With PET-OMAD-S (machine-learned potential), we obtain for a neutral palladium vacancy defect (Vac_Pd) (next to 4 Se and 2 Sn) in Pd2 Se3 Sn1 (space group P-3) (36-atom cell, from the pure elements) an E_f of 1.5 eV.
Calculations on Cu2 Pt3 (space group P4/m) with DFT-PBEsol yield a C33 of 265.1 GPa, a C44 of 99.82 GPa, a Poisson's ratio ν_H in the Hill approximation of 0.372, a polycrystalline longitudinal elastic wave velocity v_l of 4.348 km/s, a transverse elastic wave velocity in the polycrystal of 1.963 km/s and a Debye temperature from elastic constants of 275.6 K.
Calculations on the (11-20) surface of BaV2CoO8 (space group P-3) (7.7 Å film) with HISS yield an ionisation energy of 8.5 eV.
With DFT (LDA), we obtain for neutral antisite lanthanum on the thallium sublattice (La_Tl) (site 1 of 2) in La1 Sc1 Se4 Tl2 (space group P2/m) (32-atom cell) a calculated largest E_g near the Fermi energy of 0.874 eV and a calculated occupied-unoccupied gap of 0.000 eV.
With DFT-r2SCAN, we obtain for the (110) surface of MnAu8Cu2 (space group C2/m) (7.7 Å film) a surface formation energy of 1.2 J/m².
Calculations on La substituting for Ba in BaH2Sn2O4 (space group P21/m) (1 in 4) with GAM (remark: doubtful: the moment doesn't fit the electron count, so bands are partly filled on this k-mesh) yield a calculated largest E_g near the Fermi energy of 1.709 eV and a calculated occupied-unoccupied gap of 0.000 eV.
With r2SCAN+D3(BJ)-ATM, we obtain for a neutral barium vacancy defect (Vac_Ba) (site 1 of 2) in Ba3 O9 Sc2 W1 (space group P-3m1) (30-atom cell, from the pure elements) an E_f of 9.8 eV.
With DFT-PBEsol, we obtain for Fe1 Mo3 S4 (space group P-1) a D(E) averaged from about 0.4 eV below to about 0.4 eV above E_F of 0.491 states/eV per atom, a near-E_F spin polarization of -19.57 % and a maximum site-projected spin moment of 2.845 μ_B.
With DFT-r2SCAN, we obtain for a neutral antimony vacancy defect (Vac_Sb) (9-fold site) in Ca1 Cu6 Sb4 (space group P3) (33-atom cell) a D(E) averaged from about 0.4 eV below to about 0.4 eV above E_F of 0.354 states/eV per atom.
Calculations on Hf substituting for Zr in ZrMo2O8 (space group C2/m) (1 in 4) with DFT-r2SCAN (remark: doubtful: it includes the strain energy of another functional's geometry) yield a substitution energy E_sub of -0.3 eV.
Calculations on the (110) Al1 Co2 Zr1 surface (space group Fm-3m) (10.6 Å film) with DFT-PBEsol yield a total magnetic moment per atom of 0.0 μB per atom.
Calculations on the (100) Nb6 Pt1 W1 surface (space group I4/mmm) (9.2 Å film) with SOGGA yield a D(E) averaged from about 0.2 eV below to about 0.2 eV above E_F of 1.018 states/eV per atom.
Calculations on a freestanding sheet of beta-arsenic(III) telluride (space group R-3m) (3 layers) with PET-MAD-S 1.6+D3(BJ) (machine-learned potential) yield an energy of cleavage of 0.4 J/m².
Calculations on the (110) Al1 Rh8 surface (space group I4/mmm) (5.7 Å film) with r2SCAN+D3(BJ) yield a D(E) averaged from about 0.2 eV below to about 0.2 eV above E_F of 1.380 states/eV per atom.
With DFT (LDA), we obtain for bismuth replacing germanium (Bi_Ge) in a sheet of Ge1 Ta1 Te4 (1 in 6) (remark: doubtful: the cells may differ in a second way, such as a distortion that only some of them made, so their differences needn't come from the stated change) a D(E) averaged from about 0.4 eV below to about 0.4 eV above E_F of 0.343 states/eV per atom.
Calculations on the (100) Al3 Ir1 surface (space group P42/mnm) (16.3 Å film) with r2SCAN+D3(BJ) yield a calculated energy band gap of 0.0 eV.
Calculations on P substituting for O in Ba2ScSbO6 (space group Fm-3m) (1 in 24) with DFT-HSE06 yield a calculated largest E_g near the Fermi energy of 2.204 eV, a calculated occupied-unoccupied gap of 0.850 eV, a total spin moment per cell of 1 μ_B and a maximum site-projected spin moment of 0.351 μ_B. As measured, undoped Ba2ScSbO6 (Fm-3m) has a band gap of 4.2 eV (powder, diffuse reflectance).
With MACE-MPA-0 (machine-learned potential), we obtain for Sn4P5N3 (space group R3) (remark: doubtful: it relaxed to a cell whose proportions differ from the given one's by over 8%) a transverse elastic wave velocity in the polycrystal of 1.565 km/s and a Debye temperature from elastic constants of 197.1 K.
Calculations on a freestanding sheet of Se10 Sn4 Ti1 with DFT-r2SCAN yield a calculated largest E_g near the Fermi energy of 0.366 eV and a calculated occupied-unoccupied gap of 0.366 eV.
Calculations on a (110)-oriented surface of niobium(II) oxide (NbO) (space group Pm-3m) (3.9 Å film) with DFT-r2SCAN yield a surface formation energy of 2.9 J/m².
Calculations on the (110) Al4 Ir2 Ni1 Pt1 surface (space group P4mm) (10.4 Å film) with DFT (LDA) yield a workfunction of 5.2 eV.
Calculations on Zr3VIn2C2 (space group P3m1) with DFT-r2SCAN yield a D(E) averaged from about 0.2 eV below to about 0.2 eV above E_F of 0.377 states/eV per atom.
Calculations on the (100) surface of TaRuCu2 (space group I4/mmm) (5.4 Å film) with DFT-PBEsol yield a surface formation energy of 2.9 J/m².
With DFT-r2SCAN, we obtain for P4 Zr7 (space group P-1) a D(E) averaged from about 0.4 eV below to about 0.4 eV above E_F of 0.614 states/eV per atom.